Simulation summary

compound	symmetry	case	functional	remark	highest phonon wavenumber at q = 0 (without LO–TO splitting) [cm⁻¹]	measured
ordered Zr0.5Ti0.5O2	C2/m, No. 12	-	r2SCAN meta-GGA	without LO-TO splitting	852	Zr0.5Ti0.5O2 (alloy, Pbcn): highest zone-centre phonon 799 cm⁻¹ (Raman spectroscopy)
MgCaCl4	-	freestanding sheet	DFT (PBE)	without LO-TO splitting	331	-
4H-Ge	-	-4.5% biaxial (0001) strain at constant perpendicular cell length	GFN1-xTB (tight binding)	without LO-TO splitting	276	unstrained Ge (diamond, Fd-3m): highest zone-centre phonon 300.7 cm⁻¹ (single crystal, 298 K, Raman scattering)
LiNO3	R-3c, No. 167	uniaxial strain ε = +0.5% along [11-20]	DFT (PBEsol)	without LO-TO splitting	1410	unstrained LiNO3 (R-3c): highest zone-centre phonon 1385 cm⁻¹ (single crystal, polarized Raman spectroscopy)
ordered Mg0.5Zn0.5Se0.5Te0.5	Pmm2, No. 25	-	DFT (PBEsol)	without LO-TO splitting	284	-
WCrO6	P4/mmm, No. 123	-	MACE-MPA-0 (machine-learned potential)	without LO-TO splitting	701	-
BaHF	F-43m, No. 216	-	PET-MAD-S 1.6 (machine-learned potential)	without LO-TO splitting	760	-
Mo3Cr3Pb2	R32, No. 155	-	PET-OMat-S (machine-learned potential)	without LO-TO splitting	216	-
ordered Cd0.5Hg0.5Te	P-4m2, No. 115	-	r2SCAN meta-GGA	without LO-TO splitting	143	-
ordered GaP0.25As0.75	R3m, No. 160	-	PET-OMat-S+D3(BJ) (machine-learned potential)	without LO-TO splitting	356	-
beta-Si3N4	-	uniaxial strain ε = -1% along [0001]	DFT (PBEsol)	without LO-TO splitting	1050	unstrained Si3N4 (P63/m): highest zone-centre phonon 1047 cm⁻¹ (Raman)
Ni5Zn4Ga	P4/m, No. 83	-	DFT (PBE)	without LO-TO splitting	240	-
Sn5Bi	R-3m	-	PET-OMat-S (machine-learned potential)	without LO-TO splitting	118	-
SrIn2Ag	P4/mmm, No. 123	uniaxial strain ε = -1.5% along [100]	PET-OMat-S (machine-learned potential)	without LO-TO splitting	127	-
ordered Ge0.5Si0.5O2	Cmmm, No. 65	uniaxial strain ε = -2% along [100]	DFT (PBE)	without LO-TO splitting	868	-
skutterudite EuRu4P12	-	-	MACE-MPA-0 (machine-learned potential)	without LO-TO splitting	408	-
trigonal Te	-	-	PBEsol+D3(BJ)	without LO-TO splitting	128	highest zone-centre phonon 141 cm⁻¹ (Raman at room temperature)
MgO	-	at 10 GPa	r2SCAN meta-GGA	without LO-TO splitting	450	MgO (rocksalt, Fm-3m) at ambient pressure: highest zone-centre phonon 396.5 cm⁻¹ (single crystal, 295 K, infrared reflectance)
HfMoN2	P4/mmm	on the lattice of HfZrN2	r2SCAN meta-GGA	without LO-TO splitting	424	-
BaSn3O6	R3m	-	MACE-MPA-0 (machine-learned potential)	without LO-TO splitting	584	-
GeSe	-	freestanding sheet, uniaxially strained by +0.75% along a shortest lattice vector	DFT-LDA	without LO-TO splitting	238	-
KNbSe2	P6_3/mmc, No. 194	under biaxial strain of -2% in the (0001) plane	DFT (PBE)	without LO-TO splitting	305	-
layered alpha-LiAlO2	-	-	DFT (PBEsol)	without LO-TO splitting	714	-
Sn2Si6C5Ge3	P3m1, No. 156	-	GFN1-xTB (tight binding)	without LO-TO splitting	744	-
ordered Ba0.5Ca0.5TiO3	Imm2, No. 44	-	rigid-ion Morse (force field)	doubtful; without LO-TO splitting	847	-
ZrMoNi6	Pmm2, No. 25	-	SevenNet-l3i5 (machine-learned potential)	without LO-TO splitting	258	-
LiCaSb	P4/nmm	-	PET-OMat-S+D3(BJ) (machine-learned potential)	without LO-TO splitting	396	-
La2ScAlO6	R-3	+0.8% biaxial strain in the (0001) plane	DFT (PBEsol)	without LO-TO splitting	706	-
ordered Sn0.5Ge0.5	P6_3mc, No. 186	uniaxial strain ε = +1.6% along [11-20]	DFT-LDA	without LO-TO splitting	236	-
Be3MgO4	I-42m, No. 121	-	MACE-MPA-0 (machine-learned potential)	without LO-TO splitting	762	-
vacancy-ordered double perovskite K2TiCl6	Fm-3m, No. 225	-	DFT (PBE)	without LO-TO splitting	320	-
HfZrCN	P4/mmm	at 1.5 GPa	DFT (PBEsol)	without LO-TO splitting	554	-